Calculated properties

Q: What does r²SCAN give for Ga3P2As (P3m1)?
A: The calculated smallest direct gap is 1.715 eV.

Task: estimate the r²SCAN result for the (110) surface of zinc-blende HfC (F-43m) (3.5 Å film).
Answer: calculated smallest direct gap 0.887 eV

Q: What does PBE0@PBE give for the CdZrCSe(11-20) surface (P3m1) (4.0-Å-thick slab)?
A: The calculated smallest direct gap is 2.864 eV.

Q: What does LDA give for GaAl3N4 (Cm)?
A: The calculated smallest direct gap is 3.539 eV.
Experimentally, GaAl3N4 (alloy, P63mc) has a band gap of 5.2 eV (film, doped, 295 K, photoluminescence).

Task: estimate the GGA-PBEsol result for the Sc3InN4(010) surface (C2/m) (8.0-Å-thick slab).
Answer: calculated smallest direct gap 0.414 eV

Task: estimate the HSE06@PBE result for the LaYO3(11-20) surface (P3m1) (7.6-Å-thick slab).
Answer: calculated smallest direct gap 4.533 eV

Q: What does HSEsol give for TlBiSeTe (R3m)?
A: The calculated smallest direct gap is 0.253 eV.

Task: estimate the PBE0@PBE result for a sheet of PdTa2N3Br3 (Cm) (1 layer).
Answer: calculated smallest direct gap 2.646 eV

Task: estimate the HSE06@PBE result for the (10-10) face of cadmoselite (CdSe) (7.4-Å-thick slab).
Answer: calculated smallest direct gap 2.127 eV
When bulk CdSe (P63mc) is measured, the band gap is 1.74 eV (300 K).

Task: estimate the PBE+D3(BJ) result for 4H-SnS2 (P63mc).
Answer: calculated smallest direct gap 1.432 eV
In experiments on SnS2 (P-3m1), the smallest direct gap is 2.88 eV (optical measurement).

Q: What does PBE+D3(BJ) give for Sn2PtS2Se4 (Cm)?
A: The calculated smallest direct gap is 0.890 eV.

Q: What does GGA-PBEsol give for the Ga5P2As3(010) surface (Cm) (5.9-Å-thick slab) (remark: doubtful)?
A: The calculated smallest direct gap is 0.561 eV.
Measurements on bulk GaAs0.6P0.4 (alloy, F-43m) find a band gap of 1.91 eV (300 K).